orthorhombic CsBi3Se5 in Pnma; DFT-HSE06; computed least direct gap 1.65 eV
L12 CrPt3; r²SCANh; formation energy -0.34 eV per atom
FeSi-type OsSi in P213; rVV10; lattice constant a 4.830 Å; vs experiment: a = 4.729 Å
tetragonal ZrGeO4 in I41/a; rVV10; computed least direct gap 3.72 eV
hexagonal SrIn2As2 in P63/mmc; vdW-DF-cx; elastic constant C33 87.6 GPa; elastic constant C44 27.3 GPa; elastic constant C66 31.5 GPa
orthorhombic CdSb in Pbca; DFT-r2SCAN (remark: of the electrons alone, at long wavelengths); refractive index 4.55; birefringence 0.187; vs experiment: refractive index = 4.5 (at 3000 nm, least principal value, quoted from Zavetova)
triclinic CuWO4 in P-1; RPBE (remark: it relaxed far from the starting structure); volume 13.6 Å³ per atom; vs experiment: volume = 11.02 Å³/atom (diffraction)
A15 V3Ir; r²SCANh; Debye temperature 522 K; vs experiment: Debye temperature = 445 K (A15)